Computed values

We ran DFT-PBEsol on hexagonal TaWCo6 in P-6m2, #187 (ε_[0001] = -3%, uniaxial) and found that its lattice constant a is 5.110 Å, its lattice constant c is 3.944 Å, its density is 13.38 g/cm³, its mean distance to the nearest neighbour is 2.438 Å, its shortest distance from W to its first shell of neighbours is 2.494 Å and its longest distance from W to its first shell of neighbours is 2.556 Å.
We ran DFT-r2SCAN on Ti3TaNb4Ru8 in P4mm (+0.5% biaxial strain in the (100) plane) and found that its density of states within about 0.4 eV of the Fermi level is 0.711 states/eV per atom and its mean in-plane stress, positive in tension is 2.218 GPa.
When cubic ordered Ba0.5Sr0.5HfO3 in Fm-3m, #225 is calculated with DFT-PBEsol, the calculated smallest direct gap is 3.527 eV.
We ran DFT-r2SCAN on fluorite-type CoSi2 in Fm-3m and found that its elastic constant C44 is 101.3 GPa, its Poisson's ratio (Hill average) is 0.325, its longitudinal speed of sound in a polycrystal is 7.691 km/s, its transverse speed of sound in a polycrystal is 3.917 km/s and its elastic Debye temperature is 562.9 K. Measurements on it find a C44 of 84 GPa (single crystal, 298 K, ultrasonic) and a Debye temperature of 510 K.
When Ag2I3 in R-3c (at 4.5 GPa) is calculated with DFT (LDA) (remark: doubtful: it relaxed to a cell whose proportions differ from the given one's by over 8%), the volume is 26.8 Å³ per atom.
We ran r2SCAN+rVV10 on orthorhombic RuRhCo2 in Cmmm, #65 ((001) plane strained biaxially by +1.6%, remaining dimensions unchanged) and found that its net moment is 1.61 μB per atom.
We ran PET-MAD-S 1.6 (machine-learned potential) on trigonal SnBiBr in P3m1, #156 (remark: doubtful: it includes the strain energy of another functional's geometry) and found that its energy of formation is -0.14 eV per atom.
We ran DFT-PBEsol on monoclinic CoAl7 in P2/m, #10 ((001) in-plane biaxial strain of +3%) and found that its lattice constant a is 4.860 Å, its lattice constant b is 2.891 Å, its lattice constant c is 8.697 Å, its density is 3.367 g/cm³, its mean distance to the nearest neighbour is 2.644 Å and its shortest distance from Al to its first shell of neighbours is 2.559 Å.
We ran DFT-PBEsol on tetragonal MgLaLuO4 in I4mm, #107 and found that its volume is 12.4 Å³ per atom.
We ran DFT-PBEsol on cubic titanium orthosilicate (TiSiO4) in F-43m, #216 and found that its volume is 20.6 Å³ per atom.
We ran WC on TaNb3Sb4 in Pmm2 and found that its volume is 21.1 Å³ per atom.
When tetragonal RuNiCu3 in I4mm, #107 ((110) in-plane biaxial strain of -1.6%) is calculated with DFT (LDA), the density of states within about 0.2 eV of the Fermi level is 0.981 states/eV per atom.
When rhombohedral ordered Sn2.5Ge0.5C2 in R3m, #160 is calculated with LAK, the density of states within about 0.2 eV of the Fermi level is 0.343 states/eV per atom.
When cubic Pd3Fe in Pm-3m, #221 (in the unit cell of Ni3Fe) is calculated with DFT-PBEsol, the mean distance to the nearest neighbour is 2.465 Å and the mean distance from the Pd site to its 12 nearest neighbours is 2.465 Å.
When monoclinic Ta6CAsN4 in Pm, #6 (+3% strain along the [100] axis, no transverse cell relaxation) is calculated with MACE-MPA-0 (machine-learned potential), the energy relative to the unstrained cell is 8.788 meV/atom and the uniaxial stress, positive in tension is 7.117 GPa.
We ran DFT-PBE on trigonal PdTeSe in P3m1, #156 ((0001) in-plane biaxial strain of +1.5%) and found that its density of states within about 0.2 eV of the Fermi level is 0.453 states/eV per atom.
When Ti2AlN in P63/mmc is calculated with DFT-PBE, the density of states at the Fermi level is 0.496 states/eV per atom, the shear modulus (Hill average) is 119.2 GPa, the Young's modulus (Hill average) is 284.9 GPa, the elastic constant C11 is 310.6 GPa, the elastic constant C12 is 69.07 GPa and the elastic constant C13 is 87.79 GPa. Measurements on Ti2AlN (P63/mmc) find a shear modulus of 112 GPa (ultrasonic pulse echo) and a Young's modulus of 285 GPa (polycrystal, resonant ultrasound spectroscopy).
When rhombohedral Hg2Zn5S6Te in R3m, #160 ((0001) in-plane biaxial strain of -1%) is calculated with DFT (LDA), the volume is 21.5 Å³ per atom.
When rhombohedral Cu3ISn2N in R3m, #160 is calculated with DFT-PBEsol, the density is 7.072 g/cm³, the mean distance to the nearest neighbour is 2.179 Å, the lattice constant a is 5.738 Å, the lattice constant c is 14.05 Å and the mean distance from the Cu site to its first shell of neighbours is 1.933 Å.
When HfZrN2 in P4/mmm (+2% uniaxial strain along [100]) is calculated with DFT-r2SCAN (remark: without LO-TO splitting), the top optical phonon is 515 cm⁻¹.
When trigonal CoSnN2 in P3m1, #156 is calculated with DFT-PBE, the density is 6.544 g/cm³, the mean distance to the nearest neighbour is 2.007 Å, the lattice constant a is 3.295 Å, the lattice constant c is 5.551 Å and the mean distance from the Co site to its 4 nearest neighbours is 1.965 Å.
We ran DFT-PBE on rhombohedral magnesium silicon arsenide (MgSiAs2) in R-3m, #166 and found that its density of states within about 0.2 eV of the Fermi level is 0.422 states/eV per atom and its mean Fermi velocity is 6.378 10⁵ m/s.
We ran DFT-PBEsol on monoclinic Cu2In3 in C2/m, #12 and found that its volume is 18.9 Å³ per atom.
We ran DFT-r2SCAN on rhombohedral CoBi2GeO6 in R3, #146 and found that its density of states within about 0.2 eV of the Fermi level is 0.503 states/eV per atom, its spin polarisation near the Fermi level is -100 % and its largest spin moment on one atom is 2.631 μB.
When hexagonal CaGa2 in P63/mmc, #194 (P = 1 GPa) is calculated with DFT-PBE, the density of states within about 0.2 eV of the Fermi level is 0.136 states/eV per atom.
When hexagonal ordered W0.5Mo0.5Te2 in P-6m2, #187 ((0001) in-plane biaxial strain of +1%) is calculated with rev-vdW-DF2, the lattice constant a is 3.571 Å, the lattice constant c is 14.01 Å, the density is 8.480 g/cm³, the mean distance to the nearest neighbour is 2.741 Å, the shortest distance from W to its first shell of neighbours is 2.743 Å and the longest distance from W to its first shell of neighbours is 2.743 Å.
We ran DFT-PBEsol on hexagonal Ba3BPO3 in P63/mmc, #194 ((0001) in-plane biaxial strain of -1%) and found that its strain normal to the (0001) plane is 0.902 %.
When orthorhombic Zr2Mn3Si4 in Cmce, #64 is calculated with DFT-PBE, the largest spin moment on one atom is 1.780 μB.
When orthorhombic Ta2NbSi6 in C222, #21 (ε_[010] = +1.2%, uniaxial) is calculated with DFT-PBEsol, the longest distance from Ta to its first shell of neighbours is 2.819 Å and the mean transverse strain is -0.193 %.
We ran PET-MAD-S 1.6 (machine-learned potential) on SnGe in F-43m (remark: without LO-TO splitting) and found that its top optical phonon is 227 cm⁻¹.
We ran DFT-PBE on trigonal Tl2LiInCl6 in P-3m1, #164 and found that its lattice constant a is 7.227 Å, its lattice constant c is 6.372 Å, its density is 4.282 g/cm³, its mean distance to the nearest neighbour is 2.707 Å, its shortest distance from In to its first shell of neighbours is 2.540 Å and its longest distance from In to its first shell of neighbours is 2.540 Å.
We ran PET-MAD-S 1.6 (machine-learned potential) on MgSn2Zn5Te8 in P3m1 (remark: without LO-TO splitting) and found that its top optical phonon is 262 cm⁻¹.